Q: What does GGA-PBE give for an AlGaIn₂P₄(010) slab in Cm (8.1 Å film)?
A: The ionization energy is 5.42 eV.

Task: estimate the LDA result for a hexagonal cesium cadmium bromide(101̄0) slab (19.8 Å film).
Answer: ionization energy 5.95 eV

Task: estimate the HSE06@PBE result for an atomically thin sheet of InSbSe₃ in R3m (1 layer) (remark: doubtful).
Answer: ionization energy 5.98 eV

Task: estimate the rev-vdW-DF2 result for an atomically thin sheet of ordered GeSe₀.₅S₀.₅ in Pmc2₁ (1 layer).
Answer: ionization energy 4.79 eV
Experiment gives GeSe0.5S0.5 (alloy, Pnma) an ionisation energy of 5.6 eV (XPS).

Task: estimate the GGA-PBE result for the (001) surface of rock-salt PbTe in Fm-3m (16.1 Å film).
Answer: ionization energy 4.73 eV
Experiment gives PbTe (Fm-3m) an ionisation energy of 5 eV (photoemission threshold).

Task: estimate the GGA-PBEsol result for a monoclinic gallium(III) oxide(100) slab (6.0 Å film).
Answer: ionization energy 7.10 eV

Task: estimate the GGA-PBE result for the (0001) surface of α-quartz GeO2 in P3121 (11.6 Å film).
Answer: ionization energy 8.30 eV

Q: What does PBE+D3 give for an atomically thin sheet of 1T-tin disulfide (3 layers)?
A: The ionization energy is 6.67 eV.
When SnS2 (P-3m1) is measured, the ionisation energy is 6.44 eV (single crystal, 300 K, slight surface contamination, possible band bending, XPS).

Q: What does PBE+D3 give for the (11-20) surface of Sr2Cl2BrI in R3m (7.2 Å film)?
A: The ionization energy is 5.78 eV.

Q: What does LDA give for the (100) surface plane of LAO (LaAlO₃) in I4/mcm (10.8 Å film)?
A: The ionization energy is 6.56 eV.

Q: What does r²SCAN give for the (100) surface of YNbO4 in P21 (10.4 Å film)?
A: The ionization energy is 7.11 eV.

Q: What does LAK give for an atomically thin sheet of Hf₂S₃Se₃Sn in Cm (2 layers)?
A: The ionization energy is 6.30 eV.

Q: What does PBE+D3(BJ) give for the (110) surface plane of lithium arsenide (Li₃As) in Fm3̄m (6.5 Å film)?
A: The ionization energy is 4.16 eV.

Task: estimate the GGA-PBEsol result for an ordered Ga₀.₈Al₀.₂As(112̄0) slab in Cm (6.0 Å film).
Answer: ionization energy 5.10 eV

Task: estimate the LDA result for the (010) surface of Pb2ZrTiO6 in Amm2 (4.0 Å film).
Answer: ionization energy 5.26 eV

Q: What does HSE03 give for an atomically thin sheet of H₂O₆V₂Zr in P3̄m1 (2 layers)?
A: The ionization energy is 8.69 eV.

Task: estimate the GGA-PBE result for the (001) surface of CsBSe3 in P21/c (12.2 Å film).
Answer: ionization energy 4.50 eV

Task: estimate the GGA-PBEsol result for an AlGaIn₂N₄(112̄0) slab in R3m (6.7 Å film).
Answer: ionization energy 5.40 eV

Task: estimate the LDA result for an As₂BIn(112̄0) slab in R3m (5.7 Å film).
Answer: ionization energy 4.49 eV

Q: What does GGA-PBE give for a film with its surfaces parallel to the (101̄0) planes of gallium arsenide (GaAs) (about 10 Å thick)?
A: The ionization energy is 4.89 eV.

Q: What does LDA give for an ordered Sn₀.₂₅Si₀.₇₅(112̄0) slab in R3m (10.2 Å film, hydrogen-capped)?
A: The ionization energy is 4.73 eV.

Q: What does GGA-PBE give for a rutile hafnia(100) slab (12.0 Å film)?
A: The ionization energy is 7.59 eV.

Q: What does r²SCAN give for a sheet of In5GaTe3Se3 in Cm (2 layers) (remark: doubtful)?
A: The ionization energy is 5.49 eV.

Task: estimate the GGA-PBEsol result for an ordered Ge₀.₂₅Si₀.₇₅(112̄0) slab in R3m (5.8 Å film, hydrogen-capped).
Answer: ionization energy 4.75 eV

Task: estimate the PBE+U result for the (001) surface plane of rutile (titanium dioxide) (8.8 Å film).
Answer: ionization energy 6.31 eV
Experimentally, it has an ionisation energy of 7.36 eV (single crystal, (001) face, photoelectron spectroscopy).

Task: estimate the vdW-DF result for a film with its surfaces parallel to the (100) planes of ordered Ga₀.₄Al₀.₆As (about 8 Å thick ({110} on the underlying cubic axes), with Sb for the outermost As).
Answer: ionization energy 4.55 eV

Q: What does GGA-PBEsol give for an AlCu₂InO₄(101̄0) slab in P3̄m1 (13.3 Å film)?
A: The ionization energy is 4.92 eV.

Task: estimate the GGA-PBE result for an AlAs₃GaIn(112̄0) slab in P3m1 (8.3 Å film).
Answer: ionization energy 5.08 eV

Q: What does HSE06@PBE give for a SSeTeZn₃(010) slab in Cm (8.2 Å film)?
A: The ionization energy is 6.29 eV.

Q: What does PBE+D3(BJ) give for a sheet of GeS2 in P42/nmc (3 layers)?
A: The ionization energy is 5.64 eV.

Task: estimate the GGA-PBE result for an atomically thin sheet of aluminum nitride (AlN).
Answer: ionization energy 5.32 eV

Task: estimate the GGA-PBEsol result for an ordered GeSe₀.₅Te₀.₅(010) slab in Cm (12.1 Å film).
Answer: ionization energy 4.73 eV